Computed values

| crystal | space group | case | theory | remark | result | expt. |
|---|---|---|---|---|---|---|
| Be₄CdTe₅ | I-4m2 | ε_[001] = -1.6%, uniaxial | HISS | - | calculated band gap 2.66 eV | - |
| KRhF₆ | R-3 | - | PBEsol+SOC | - | net magnetic moment 0.25 μB/atom | - |
| Hf3Si5 | P-62m | - | LAK | - | volume 16.4 Å³/atom | - |
| PdNi3Si4 | Amm2 | +2% biaxial strain in the (100) plane, other dimensions held | r2SCAN meta-GGA | - | calculated band gap 0.00 eV | - |
| In₃Al₂Bi₂ | C2/m | - | DFT-LDA | - | density of states within about 0.2 eV of the Fermi level 0.421 states/eV per atom | - |
| SbB3P2As2 | P3m1 | - | r2SCAN meta-GGA | - | density of states within about 0.2 eV of the Fermi level 0.111 states/eV per atom | - |
| SrSnS₂ | P4/mmm | - | DFT (PBEsol) | - | elastic constant C44 16.10 GPa; Poisson's ratio (Hill average) 0.280; longitudinal speed of sound in a polycrystal 4.674 km/s; transverse speed of sound in a polycrystal 2.583 km/s; elastic Debye temperature 292.2 K | - |
| BaMg2As2O8 | R-3 | - | r2SCAN meta-GGA | - | calculated band gap 4.58 eV | - |
| GaAl₄P₅ | I-4 | - | DFT (PBEsol) | - | long-wavelength refractive index (mean over directions) 2.955 | - |
| Hg₂Zn₃S₃Se₂ | R3m | - | HISS+SOC | - | volume 22.9 Å³/atom | - |
| TiW₄ | R-3m | - | EAM (force field) | - | shear modulus (Hill average) 126.6 GPa; Young's modulus (Hill average) 322.9 GPa; elastic constant C11 422.0 GPa; elastic constant C12 159.8 GPa; elastic constant C13 143.6 GPa; elastic constant C33 417.2 GPa | - |
| MgPtP | P-6m2 | - | DFT (PBEsol) | - | resistivity times mean free path, ρλ (mean over directions) 10.99 10⁻¹⁶ Ω m²; resistivity times mean free path, ρλ (in the basal plane) 9.938 10⁻¹⁶ Ω m²; resistivity times mean free path, ρλ (along c) 13.95 10⁻¹⁶ Ω m²; Poisson's ratio (Hill average) 0.381; longitudinal speed of sound in a polycrystal 4.214 km/s; transverse speed of sound in a polycrystal 1.848 km/s | - |
| Sr₂CdI₆ | P-31m | - | HSE06+D3 | - | volume 44.2 Å³/atom | - |
| BeCd₃S₄ | P-43m | - | PET-OMat-S (machine-learned potential) | - | formation energy -0.70 eV/atom | - |
| CaBiPO₆ | P312 | - | DFT (PBEsol) | - | formation energy -1.87 eV/atom | - |
| Cs2O | P-3m1 | - | r2SCAN+rVV10 | - | volume 32.8 Å³/atom | Cs2O (R-3m): volume 33.10 Å³/atom (diffraction) |
| Cu2ZrP2 | P-3m1 | +4.5% uniaxial strain along [0001] | r2SCAN+SOC | - | volume 15.8 Å³/atom | - |
| AlSiS | R-3m | - | MACE-MPA-0+D3(BJ) (machine-learned potential) | - | volume 20.3 Å³/atom | - |
| MnGa12 | Im-3 | - | SevenNet-l3i5 (machine-learned potential) | - | volume 17.7 Å³/atom | - |
| In₃PAs₂ | Cmc2₁ | - | GFN1-xTB (tight binding) | - | bulk modulus 58 GPa | - |
| BeHgS2 | P-4m2 | -2.25% uniaxial strain along [001], other dimensions held | DFT-LDA | - | calculated smallest direct gap 1.202 eV | - |
| orthorhombic NiGe | - | - | rev-vdW-DF2 | - | volume 13.5 Å³/atom | volume 13.40 Å³/atom (diffraction) |
| SnGe4Si | P3m1 | - | DFT (PBEsol) | - | shear modulus (Hill average) 40.30 GPa; Young's modulus (Hill average) 99.90 GPa; elastic constant C11 120.4 GPa; elastic constant C12 39.15 GPa; elastic constant C13 30.14 GPa; elastic constant C33 135.4 GPa | - |
| Ga₃Al₂P₂Sb₃ | R3m | +6.75% [11-20]/[1-100] shear strain | r2SCAN meta-GGA | - | lowest optical phonon at the zone centre (negative if imaginary) 37.21 cm⁻¹ | - |
| Al₂CO | I-42d | - | DD-r2SCANH | - | calculated smallest direct gap 3.840 eV | - |
| RbTlCuAuI4 | C2 | +1% uniaxial strain along [100], other dimensions held | DFT (PBEsol) | without LO-TO splitting | highest zone-center phonon frequency 251 cm-1 | - |
| Si₂GeSn | Fmm2 | 1 GPa | PBEsol on HSE06 bands with spin–orbit coupling | doubtful | electron mobility at 300 K (mean over directions) 4012 cm²/(V s) | - |
| WRuNi₂ | P4/mmm | - | vdW-DF-cx | - | density of states within about 0.2 eV of the Fermi level 0.709 states/eV per atom; mean Fermi velocity 2.800 10⁵ m/s | - |
| CdAl5 | P-1 | - | MACE-MPA-0 (machine-learned potential) | doubtful | volume 17.6 Å³/atom | - |
| Ga₂BAlN₃P | Pm | - | r2SCAN meta-GGA | - | lowest optical phonon at the zone centre (negative if imaginary) 151.3 cm⁻¹ | - |
| CdNbNi₂ | P4/mmm | - | r2SCAN+rVV10 | - | density of states within about 0.2 eV of the Fermi level 0.679 states/eV per atom | - |
| TaS₂H | R3m | - | HSE06+D3 | - | calculated smallest direct gap 3.035 eV | - |